trigonal KTlS in #156 | LDA | heat of formation: -0.78 eV/atom
trigonal RaMgPH in #156, +0.5% biaxial strain in the (0001) plane | r2SCAN | E(ε) − E(0): 0.401 meV/atom | direction-averaged in-plane stress σ_ip (positive for tension): 0.553 GPa
cubic PtCu3 in #221, +2.4% biaxial strain in the (001) plane, other dimensions held | HSE06 | calculated energy gap: 0.00 eV; vs lab value: unstrained PtCu3 (ordered L1_2, Pm-3m): band gap 0 eV (metallic, no gap)
Fe7Ga in Fm-3m | MS-B86bl | magnetization M: 2.32 μB per atom
monoclinic Ba2CN2BrI in #8 | MACE-MPA-0+D3(BJ) (machine-learned potential) | bulk modulus B: 37 GPa
rhombohedral ordered MgSe0.25Te0.75 in #160 | r2SCAN | min. optical phonon freq. at Γ (imag. as negative): 32.68 cm^-1 | κ_ph(300 K) perpendicular to the c axis: 11.65 W/m-K | lattice thermal conductivity in the c direction at 300 K: 8.866 W/m-K
monoclinic SbNTe in #14 | optB88-vdW (remark: doubtful: the cell isn't fully relaxed) | heat of formation: 0.02 eV/atom
pyrite PtP2 | HISS+SOC | mean atomic volume: 15.2 A^3/atom; vs lab value: volume 15.40 Å³/atom (diffraction)
tetragonal ordered Mg0.8Zn0.2O in #87, +1% biaxial strain in the (100) plane | r2SCAN | cell length c: 4.251 Å | theoretical density: 4.255 g/cc | average nearest-neighbor distance: 2.088 Å | shortest bond length from Zn to its first coordination sphere: 2.124 Å | largest Zn–ligand distance in the first coordination shell: 2.163 Å | strain perpendicular to the (100) plane: -0.648 %
tetragonal ordered Ba0.5Sr0.5WO4 in #82 | LDA (remark: doubtful) | harmonic average of the effective mass of holes over crystal directions: 2.371 mₑ
Pb2MgSnTe4 in R3m | vdW-DF-C09 (remark: doubtful: it includes the strain energy of another functional's geometry) | heat of formation: -0.48 eV/atom
La2Zn3Cd in P-6m2 | HSE06 | density of states within about 0.4 eV of the Fermi energy: 0.711 states/eV per atom | G_VRH: 22.40 GPa | Young's modulus (Voigt–Reuss–Hill average): 58.07 GPa | Γ-point frequency of the computational cell's topmost phonon branch: 159.9 cm^-1 | Poisson's ratio (Hill): 0.296 | longitudinal sound velocity v_l (polycrystalline): 3.397 km s⁻¹
NaCaAt3 in P63/mmc | PBEsol | electron effective mass m*: 0.24 mₑ
tetragonal BaScSiF in #129, -1.5% biaxial strain in the (100) plane | r2SCAN | mean atomic volume: 24.7 A^3/atom
TaNbAsBi in Pc | PBEsol | min. optical phonon freq. at Γ (imag. as negative): 62.25 cm^-1
tetragonal ordered Rb0.5K0.5NaSe0.75S0.25 in #107 | SevenNet-0 (machine-learned potential) | heat of formation: -1.10 eV/atom
BeOsGe in I4mm | LDA (remark: doubtful) | harmonic average of the effective mass of holes over crystal directions: 0.179 mₑ
orthorhombic Hf3Mn2In in #65 | optPBE-vdW | mean atomic volume: 17.8 A^3/atom
trigonal ScAl5N6 in #157, on the lattice of GaAl5N6 | B3LYP | calculated minimum direct band gap: 5.999 eV
ZnCd4SSe4 in Imm2, +4.5% shear strain between [100] and [010] | GW (G0W0@r²SCAN) | calculated energy gap: 1.59 eV
orthorhombic LaCuPdAu in #47 | PBEsol | heat of formation: -0.30 eV/atom
rhombohedral CsIF6 in #148, +2% biaxial strain in the (10-10) plane | HISS | calculated minimum direct band gap: 5.800 eV
cubic Si3N4 | PET-OMAD-S (machine-learned potential) | mean atomic volume: 8.3 A^3/atom; vs lab value: Si3N4 (P63/m): volume 10.39 Å³/atom (150 K, diffraction)
tetragonal LaMg2Si2 in #139 | vdW-DF | density of states within about 0.2 eV of the Fermi energy: 0.473 states/eV per atom
rhombohedral InCrO2 in #166 | vdW-DF-cx | density of states within about 0.4 eV of the Fermi energy: 0.291 states/eV per atom | spin polarisation near the Fermi level: 68.95 % | maximum site-projected spin moment: 2.770 μB
monoclinic Sr5MgS6 in #12, on the lattice of Ca5MgS6 | r2SCAN | calculated energy gap: 2.55 eV
InAl5Sb6 in R3 | r2SCAN | bulk modulus B: 54 GPa
monoclinic Ag2HgGeSSe3 in #8 | r2SCAN | lattice parameter along the a axis: 8.244 Å | b lattice parameter: 8.298 Å | cell length c: 7.236 Å | theoretical density: 6.153 g/cc | average nearest-neighbor distance: 2.410 Å | conventional-cell β: 124.3 deg
orthorhombic LaSn in #63 | MACE-MPA-0 (machine-learned potential) (remark: without LO-TO splitting) | maximum zone-center phonon frequency (no LO-TO splitting): 132 cm^-1
monoclinic K2Na2ZrSe4 in #12 | HSE06 | calculated minimum direct band gap: 1.832 eV
orthorhombic Sc2InN3 in #71, at 10 GPa | HSE06 | calculated energy gap: 2.23 eV
tetragonal BaCo2SbAs in #107 | r2SCAN (remark: doubtful: the cells may be in different spin or electronic states, so their differences needn't come from the stated change) | mean atomic volume: 21.2 A^3/atom